[DFT (PBEsol)] face-centered cubic nickel: cell parameter a = 3.463 Å, D_calc = 9.389 g cm⁻³, ⟨dNN⟩ = 2.449 Å, average bond length from Ni to its 12 closest atoms = 2.449 Å; vs observed: a = 3.51 Å (ground state), density 8.91 g/cm³ (fc cubic, 293 K)
[DFT (PBEsol)] ordered Mg0.5Zn0.5GeO3 (#146), Sb_Ge (site 2 of 2), 1 in every 8 substituted: cell parameter a = 5.042 Å, c-axis length = 13.91 Å, mean dopant-site bond length (CN = 6) = 2.051 Å, volumetric strain based on volume per atom = 3.159 %
[DFT (PBEsol)] AlBN2 (Pmc21), Hg substituting for Al, 25% Hg: cell parameter a = 2.793 Å, lattice constant b = 5.229 Å, c-axis length = 4.675 Å, mean dopant-site bond length (CN = 4) = 2.120 Å, volumetric strain based on volume per atom = 5.980 %
[DFT (PBE)] ordered Ga0.75Al0.25Sb (#6): cell parameter a = 10.46 Å, lattice constant b = 4.387 Å, c-axis length = 10.46 Å
[DFT (PBEsol)] Pb2SSe (R-3m), Bi substituting for Pb, under +1.5% of biaxial strain in the (0001) plane ({111} on the underlying cubic axes), 1 in 14: cell parameter a = 4.308 Å, mean dopant-site bond length (CN = 6) = 2.909 Å
[DFT (PBEsol)] ordered NiSi0.75Ge0.25 (#6), Zn_Si (next to 2 Ge and 6 Ni), with 8.33% zinc: cell parameter a = 5.221 Å, lattice constant b = 3.298 Å, c-axis length = 5.666 Å, mean dopant-site bond length (CN = 8) = 2.508 Å, volumetric strain based on volume per atom = 0.412 %
[r2SCAN meta-GGA] Ga2AlSbAs2 (I-4m2): cell parameter a = 4.130 Å, c-axis length = 17.40 Å, D_calc = 4.902 g cm⁻³, ⟨dNN⟩ = 2.503 Å, minimum nearest-neighbour distance = 2.477 Å
[PBE+D3(BJ)] ordered AlTe0.5Se0.5 (#160): cell parameter a = 3.901 Å, c-axis length = 24.93 Å, D_calc = 3.951 g cm⁻³, ⟨dNN⟩ = 2.549 Å, mean spacing of neighbouring layers = 8.310 Å
[DFT (PBEsol)] Hf1 N2 W1 (#187), O_N, 1 in every 18 substituted: cell parameter a = 2.956 Å, c-axis length = 5.629 Å, mean dopant-site bond length (CN = 6) = 2.286 Å, volumetric strain based on volume per atom = 0.295 %
[DFT (PBE)] ScNbSi2 (Pmc21): cell parameter a = 3.730 Å, lattice constant b = 5.187 Å, c-axis length = 6.787 Å, D_calc = 4.907 g cm⁻³, ⟨dNN⟩ = 2.546 Å, minimum nearest-neighbour distance = 2.425 Å
[DFT (PBE)] silica, thin film exposing the (001) face, slab thickness of about 9 Å: cell parameter a = 7.176 Å, lattice constant b = 7.176 Å, ⟨dNN⟩ = 1.607 Å, vertical height h between the lowest and highest atoms = 8.114 Å
[DFT (PBEsol)] tetragonal perovskite barium titanate: cell parameter a = 3.967 Å, c-axis length = 4.070 Å; vs observed: a = 3.989, c = 4.029 Å (tetragonal perovskite type)
[DFT (PBE)] InGa2AlO6 (R3), Ge substituting for Al, 1 in 4: cell parameter a = 5.167 Å, c-axis length = 13.91 Å, mean dopant-site bond length (CN = 6) = 1.963 Å, volumetric strain based on volume per atom = 2.039 %
[r2SCAN meta-GGA] A15 niobium-tin, Al_Sn, 1 in every 8 substituted: cell parameter a = 5.287 Å, mean dopant-site bond length (CN = 12) = 2.885 Å, volumetric strain based on volume per atom = -0.814 %
[rev-vdW-DF2] Cl2 I2 Mn1 Ni1 (#8): cell parameter a = 12.59 Å, lattice constant b = 3.804 Å, c-axis length = 6.552 Å, D_calc = 4.716 g cm⁻³, ⟨dNN⟩ = 2.560 Å, lattice parameter β (conventional cell) = 100.4 degrees
[r2SCAN meta-GGA] B2 Ni1 Ta1 (#62): cell parameter a = 5.999 Å, lattice constant b = 3.108 Å, c-axis length = 8.140 Å, D_calc = 11.44 g cm⁻³, ⟨dNN⟩ = 2.007 Å, minimum nearest-neighbour distance = 1.805 Å; vs observed: a = 6.041, b = 3.104, c = 8.171 Å (diffraction, on the paper's own axes); B2 Ni1 Ta1 (phase not stated): density 10.1 g/cm³
[DFT (PBEsol)] Al5 Ga1 Sb6 (#6): cell parameter a = 7.540 Å, lattice constant b = 4.362 Å, c-axis length = 10.66 Å
[rev-vdW-DF2] carbon (#166): cell parameter a = 2.465 Å, c-axis length = 20.43 Å, D_calc = 2.227 g cm⁻³, ⟨dNN⟩ = 1.423 Å, mean spacing of neighbouring layers = 3.405 Å; vs observed: C (graphite, P63/mmc): density 2267 kg/m³
[DFT (PBEsol)] potassium copper fluoride (#221), Au_Cu, with 25% gold: cell parameter a = 4.102 Å, mean dopant-site bond length (CN = 6) = 2.188 Å, volumetric strain based on volume per atom = 8.288 %
[DFT (PBE)] C1 N4 Nb3 Ta2 (#156): cell parameter a = 2.976 Å, c-axis length = 14.41 Å
[DFT-LDA] Co2 Ni1 Si6 (#164): cell parameter a = 3.739 Å, c-axis length = 9.218 Å
[DFT (PBEsol)] Co1 Ge1 Ru1 Si1 (#4): cell parameter a = 4.621 Å, lattice constant b = 4.678 Å, c-axis length = 4.648 Å, D_calc = 8.620 g cm⁻³, ⟨dNN⟩ = 2.346 Å, lattice parameter β (conventional cell) = 90.98 degrees
[DFT (PBEsol)] rhombohedral BiAlO3: cell parameter a = 5.363 Å, c-axis length = 13.26 Å, D_calc = 8.565 g cm⁻³, ⟨dNN⟩ = 1.972 Å, average bond length from Al to its 6 closest atoms = 1.923 Å; vs observed: a = 5.375, c = 13.391 Å (powder), density 8.201 g/cm³ (perovskite, from unit-cell volume)
[DFT (PBE)] Gd1 Pd1 Ru1 Si2 (#119): cell parameter a = 4.089 Å, c-axis length = 10.14 Å
[DFT (PBEsol)] Ga3SbAs2 (P3m1): cell parameter a = 4.128 Å, c-axis length = 10.11 Å, D_calc = 5.350 g cm⁻³, ⟨dNN⟩ = 2.490 Å, average bond length from Ga to its 4 closest atoms = 2.529 Å
[DFT (PBEsol)] Ir1 Ni1 Pt2 Si4 (#6): cell parameter a = 5.380 Å, lattice constant b = 3.513 Å, c-axis length = 5.896 Å, D_calc = 11.23 g cm⁻³, ⟨dNN⟩ = 2.367 Å, average bond length from Ir to its 10 closest atoms = 2.594 Å
[r2SCAN meta-GGA] ordered PbS0.5Te0.5 (#123): cell parameter a = 4.447 Å, c-axis length = 6.293 Å, D_calc = 7.660 g cm⁻³, ⟨dNN⟩ = 3.144 Å, average bond length from S to its 6 closest atoms = 3.145 Å
[DFT (PBEsol)] Ni4 Zn1 Zr1 (#216), Sc_Zr, 1 in every 4 substituted: cell parameter a = 6.678 Å, mean dopant-site bond length (CN = 16) = 2.797 Å, volumetric strain based on volume per atom = -0.274 %
[r2SCAN meta-GGA] hexagonal tungsten carbide (#187), O_C, 1 in every 18 substituted: cell parameter a = 2.912 Å, c-axis length = 2.836 Å, mean dopant-site bond length (CN = 6) = 2.231 Å, volumetric strain based on volume per atom = -0.017 %
[r2SCAN meta-GGA] Cu1 In1 O8 W2 (#15): cell parameter a = 9.591 Å, lattice constant b = 11.67 Å, c-axis length = 4.992 Å, D_calc = 8.019 g cm⁻³, ⟨dNN⟩ = 1.898 Å, lattice parameter β (conventional cell) = 91.50 degrees; vs observed: a = 9.658, b = 11.65, c = 4.986 Å (X-ray diffraction, on the paper's own axes)
[DFT (PBEsol)] ordered MgGe0.5Si0.5N2 (#4), O_N (site 4 of 4), 1 in every 16 substituted: cell parameter a = 5.413 Å, lattice constant b = 5.104 Å, c-axis length = 6.559 Å, mean dopant-site bond length (CN = 4) = 2.004 Å, volumetric strain based on volume per atom = 1.192 %
[DFT (PBEsol)] Ga4Al2P5As (Cm): cell parameter a = 14.39 Å, lattice constant b = 3.868 Å, c-axis length = 9.241 Å, lattice parameter β (conventional cell) = 105.9 degrees